Sc3S4 [C2/m] by PET-OMat-S (machine-learned potential) => polycrystalline shear modulus in the Voigt-Reuss-Hill approximation 44.56 GPa, Young's modulus E in the Hill approximation 108.0 GPa, isotropic Poisson ratio (VRH) 0.211, v_L (polycrystal) 6.287 km s⁻¹, transverse sound velocity v_t of the polycrystalline aggregate 3.803 km s⁻¹, θ_D from elastic constants 459.1 K
2H-BaNiO3 [P63/mmc], -2% biaxial strain in the (11-20) plane by r2SCAN => harmonic average of the effective mass of holes over crystal directions 1.925 mₑ, energy difference ΔE with respect to the unstrained lattice 8.382 meV per atom, ⟨σ_∥⟩ (tension positive) -4.898 GPa
Cu2AlGaO4 [R-3m] by GAM => bulk modulus 144 GPa
trigonal Ni7SnAl4 [P-3m1] by PBEsol => formation energy -0.4 eV per atom
monoclinic Pt2Cu3Au3 [Pm], Pm order with 43% unlike pairs by LDA (remark: doubtful: it includes the strain energy of another functional's geometry) => energy difference ΔE with respect to the P2/m arrangement having 67% dissimilar-atom pairs 69.81 meV per atom
Ruddlesden-Popper Ba4Zr3S10 [I4/mmm], -1.5% uniaxial strain along [110] by PBE0 => calculated band gap 1.9 eV
Ca2TiRh3 [R-3m], +2.4% biaxial strain in the (11-20) plane by r2SCAN => cell volume per atom 19 Å3/atom
tetragonal Y5LiIn4 [P4/mmm] by CHGNet 0.3.0 (machine-learned potential) (remark: doubtful: it relaxed to a cell whose proportions differ from the given one's by over 8%) => cell volume per atom 26 Å3/atom
monoclinic NiTeBr [C2/m] by TPSS => electronic density of states near the Fermi level (within about 0.2 eV) 0.783 states/eV per atom
tetragonal AlW7 [P4/mmm] by GFN1-xTB (tight binding) => polycrystalline shear modulus in the Voigt-Reuss-Hill approximation 107.8 GPa, Young's modulus E in the Hill approximation 283.4 GPa, elastic modulus C11 444.3 GPa, elastic modulus C12 104.3 GPa, elastic modulus C13 218.3 GPa, elastic modulus C33 327.2 GPa
Nb4MnCrB4 [P4/m] by rev-vdW-DF2 => cell volume per atom 11 Å3/atom
tetragonal Y2Pt4ZnGa3 [P-4m2], -1.2% uniaxial strain along [110] by SevenNet-0 (machine-learned potential) => cell volume per atom 19 Å3/atom
rhombohedral Mg4Rh2PtAu [R-3m] by PET-OMAD-S (machine-learned potential) => formation energy -0.6 eV per atom
Ca2Al2S2Se3 [P-3m1] by rev-vdW-DF2 => cell volume per atom 25 Å3/atom
tetragonal PtGe4S3Te2 [I4mm] by SevenNet-0 (machine-learned potential) => formation energy -0.1 eV per atom
monoclinic Zr2CoSi2 [C2/m], -1.5% uniaxial strain along [001] by r2SCAN => calculated band gap 0.0 eV
RuFeCoGa [P4/nmm] by HSE03 (remark: doubtful: it includes the strain energy of another functional's geometry) => ΔE relative to the F-43m configuration -8.479 meV per atom
tetragonal MnFe5Al4 [P4/mmm] by PBEsol (remark: doubtful) => bulk modulus 200 GPa
triclinic PdRh3Ni4As2P2 [P1] by r2SCAN => electronic density of states near the Fermi level (within about 0.4 eV) 0.351 states/eV per atom, ΔE relative to the I4mm configuration -1.750 meV per atom
tetragonal Ca3Ga2O6 [I4/mmm] by MACE-MPA-0 (machine-learned potential) (remark: without LO-TO splitting) => highest phonon wavenumber at q = 0 (without LO–TO splitting) 666 cm⁻¹
cubic Zr6GeSb [Pm-3] by MACE-MPA-0 (machine-learned potential) => polycrystalline shear modulus in the Voigt-Reuss-Hill approximation 53.99 GPa, Young's modulus E in the Hill approximation 138.9 GPa, elastic modulus C11 201.2 GPa, elastic modulus C12 61.93 GPa, elastic modulus C44 45.50 GPa, isotropic Poisson ratio (VRH) 0.286
orthorhombic Ti3MoZn2 [Cmmm] by r2SCAN+SOC => cell volume per atom 15 Å3/atom
51R-SiC, +2.4% uniaxial strain along [0001] by MACE-MPA-0+D3(BJ) (machine-learned potential) => cell volume per atom 11 Å3/atom [experiment: unstrained SiC (51-layer polytype, R3m): volume 10.34 Å³/atom (diffraction)]
α-NiMoO4, +0.8% biaxial strain in the (001) plane by HISS => electron effective mass 3.62 mₑ